Calculated properties

r²SCAN run on Sr2Co3Ag4 (Fmmm) (remark: not the ground state; doubtful: it includes the strain energy of another functional's geometry) finished: ΔE_f = 0.11 eV per atom
r²SCAN run on Ce3Co2Zn2 (C2/m), at 6 GPa finished: density of electronic states g(E) within roughly 0.2 eV on either side of the Fermi level = 1.306 states/eV per atom
HSE06 run on Sn2TiIn3N2 (P3m1) finished: cell volume per atom = 19.6 A^3/atom
r²SCAN run on MoBaS3 (Pm-3m) finished: cell volume per atom = 22.0 A^3/atom
r²SCAN run on tetragonal Ru2Sr3O7, under biaxial strain of -2% in the (110) plane finished: cell volume per atom = 12.8 A^3/atom; vs experiment: unstrained Ru2Sr3O7 (I4/mmm): volume 12.96 Å³/atom (diffraction)
M06-2X run on PtZr2S6 (P-31m) finished: computed band-gap energy = 4.28 eV
MACE-MPA-0 (machine-learned potential) run on CuUBa2O6 (I4/m) finished: cell volume per atom = 15.5 A^3/atom
r²SCAN run on Ru4PtCu3Al8 (Amm2) finished: ΔE_f = -0.66 eV per atom
r²SCAN run on LiScSeTe (R3m) (remark: doubtful) finished: harmonic mean of the directional hole effective masses = 0.931 m_0
r²SCAN run on Pt2Se3 (Cmcm) finished: computed band-gap energy = 0.00 eV
r2SCAN+D4 run on CH3F2NOS (P-1) finished: cell volume per atom = 11.2 A^3/atom
PBEsol run on Co4N (Pm-3m), +2% [001] uniaxial strain finished: ΔE vs. the undeformed cell = 4.469 meV/atom, uniaxial stress (tension positive) = 7.179 GPa
PBEsol run on Hf3Ba4Se10 (I4/mmm) finished: ΔE_f = -1.66 eV per atom
PBEsol run on Cd2ZnCo2La4 (Pm), under biaxial strain of +3% in the (001) plane finished: computed band-gap energy = 0.00 eV
SevenNet-0 (machine-learned potential) run on Al6As3Sb2Bi (C2/m) finished: ΔE_f = -0.09 eV per atom
r2SCAN+rVV10 run on Ag2BaC2O6 (P-3) (remark: doubtful) finished: harmonic mean of the directional hole effective masses = 3.011 m_0
HSE06 run on Zn4SiGe3O12 (Cm), +2% biaxial strain in the (010) plane finished: cell volume per atom = 14.4 A^3/atom
AM05 run on SnIn5Sb2AsTe (P1), under biaxial strain of +2% in the (001) plane finished: computed band-gap energy = 0.00 eV
PET-MAD-S 1.6+D3(BJ) (machine-learned potential) run on ZnMgSe2 (P-6m2), +3% [0001] uniaxial strain finished: cell volume per atom = 23.4 A^3/atom
LDA run on SnAsS3 (C2/m) finished: m_e* = 0.22 m_0
r2SCAN+D3(BJ) run on CO2 (Pbcn), under biaxial strain of -1.5% in the (100) plane (remark: without LO-TO splitting) finished: maximum zone-center phonon frequency (no LO-TO splitting) = 2407 1/cm; vs experiment: CO2 (alpha-CO2 (cubic), Pa-3): highest zone-centre phonon 2344 cm⁻¹ (film, 65 K, infrared transmission spectroscopy)
PBEsol run on Ti5Zr2C3N4 (R3m) finished: density of electronic states g(E) within roughly 0.4 eV on either side of the Fermi level = 0.310 states/eV per atom
PBEsol run on Cu5PO4Te (P4/nmm) finished: computed minimum direct band gap = 0.970 eV
EAM (force field) run on Cu8Co3 (C2/m) finished: K_0 = 132 GPa